compound, space group, case, functional, remark, result, experiment
cubic Ta3Os intermetallic, "Pm-3n, no. 223", -, r²SCAN, -, bulk modulus B0 262 GPa, -
HoPtSn, P-62m, -, r²SCAN, -, theoretical density 12.41 g cm⁻³; energy above the lowest-energy combination of other phases -154 meV atom⁻¹; D(EF) 0.28 per eV per atom, -
γ-triphosphorus pentanitride, -, -, r²SCAN, -, theoretical density 3.61 g cm⁻³; energy above the lowest-energy combination of other phases 88 meV atom⁻¹; cohesive energy 4.60 eV/atom, density 3.65 g/cm³ (γ)
rhombohedral IrPSe, "R3, no. 146", -, HSE06+D3, -, ΔEf -0.91 eV/atom, -
tetragonal MgMn2As2 (magnesium manganese arsenide), "P-4m2, no. 115", -, r²SCAN, -, theoretical density 4.34 g cm⁻³; energy above the lowest-energy combination of other phases -27 meV atom⁻¹; cohesive energy 3.34 eV/atom, -
HfMnRh2, Fm-3m, no spin, r²SCAN, -, volume 14.9 Å³/atom, -
orthorhombic Rb2FeTiO4 (rubidium iron titanium oxide), "C222_1, no. 20", -, r2SCAN+U, -, theoretical density 3.96 g cm⁻³, -
rhombohedral dibarium ferrite, "R-3m, no. 166", -, r²SCAN, -, volume 16.5 Å³/atom, -
triclinic KGe3AsS5, "P1, no. 1", -, r2SCAN+rVV10, -, theoretical density 3.38 g cm⁻³; cohesive energy 3.67 eV/atom, -
rhombohedral Li8Pb2Bi intermetallic, "R-3m, no. 166", -, r²SCAN, -, net magnetization 0.00 μB/atom, -
cubic rubidium cobalt trichloride, "Pm-3m, no. 221", -, r2SCAN+rVV10, -, maximum local magnetic moment 2.53 Bohr magnetons; magnetisation μ0M 0.00 T, "RbCoCl3 (P63/mmc): ordered moment 3.19 μB (for Co, 1.5 K, neutron powder diffraction)"
KAg2TaS4, Ama2, -, r2SCAN+rVV10, -, volume 26.6 Å³/atom, -
cubic La4Cu3MoO12 (lanthanum copper molybdenum oxide), "Im-3m, no. 229", -, r²SCAN, -, ΔEf -2.40 eV/atom, -
rhombohedral Na2CuFeO4 (sodium copper iron oxide), "R-3m, no. 166", -, r2SCAN+U, -, theoretical density 4.61 g cm⁻³; energy above the lowest-energy combination of other phases 22 meV atom⁻¹, -
tetragonal K3ThF7 (potassium thorium fluoride), "P4/mbm, no. 127", -, r²SCAN, -, net magnetization 0.00 μB/atom, -
orthorhombic TaSn2 intermetallic, "Fddd, no. 70", -, GGA-PBE, -, theoretical density 10.18 g cm⁻³; energy above the lowest-energy combination of other phases 1 meV atom⁻¹; cohesive energy 4.84 eV/atom; D(EF) 0.56 per eV per atom, -
K2PdI6, I4/m, -, r2SCAN+rVV10, -, net magnetization 0.00 μB/atom, -
rhombohedral CaIrF6 (calcium iridium fluoride), "R-3, no. 148", -, r²SCAN, the magnetic order is undecided, net magnetization 0.12 μB/atom, -
cubic LuPtAu intermetallic, "F-43m, no. 216", -, GGA-PBE, -, theoretical density 13.44 g cm⁻³; energy above the lowest-energy combination of other phases 399 meV atom⁻¹; cohesive energy 4.83 eV/atom; D(EF) 0.30 per eV per atom, -
rhombohedral barium manganate(V), "R-3m, no. 166", -, r2SCAN+U, -, net magnetization 0.00 μB/atom, -
rhombohedral LuY4Ag2Au3 intermetallic, "R-3m, no. 166", -, r²SCAN, -, theoretical density 9.66 g cm⁻³; energy above the lowest-energy combination of other phases 15 meV atom⁻¹; cohesive energy 4.37 eV/atom; D(EF) 0.52 per eV per atom, -
Li3Ca3AsP2, P-62m, -, HSE, -, calculated band gap Eg 2.03 eV, -
tetragonal Mg2RuB2 (magnesium ruthenium boride), "P4/mbm, no. 127", -, r²SCAN, -, bulk modulus B0 141 GPa, -
monoclinic Fe2CrO6 (iron chromium oxide), "C2, no. 5", -, r2SCAN+U, -, volume 16.3 Å³/atom, -
Ti3AuC2, P63/mmc, -, r²SCAN, -, bulk modulus B0 189 GPa, -
orthorhombic KY2CuSe4 (potassium yttrium copper selenide), "Cmcm, no. 63", -, r²SCAN, -, theoretical density 4.83 g cm⁻³; energy above the lowest-energy combination of other phases -14 meV atom⁻¹; cohesive energy 4.66 eV/atom, -
tetragonal LaBiO2Te, "I4mm, no. 107", -, r2SCAN+D4, -, ΔEf -2.15 eV/atom, -
monoclinic Li2GaBO4, "Pc, no. 7", -, r²SCAN, -, theoretical density 3.70 g cm⁻³; cohesive energy 5.32 eV/atom, -
hexagonal ordered ZrI1.5Br1.5, "P-62m, no. 189", ISPIN = 1, HSEsol, -, volume 37.6 Å³/atom, -
orthorhombic Ca2WC2 (calcium tungsten carbide), "Pnma, no. 62", -, r²SCAN, -, volume 18.9 Å³/atom, -
scheelite sodium pertechnetate, -, -, GGA-PBE, -, net magnetization 0.00 μB/atom, -
tetragonal Mn4Al3Si5 (manganese aluminum silicide), "P4mm, no. 99", -, GGA-PBEsol, -, volume 11.8 Å³/atom, -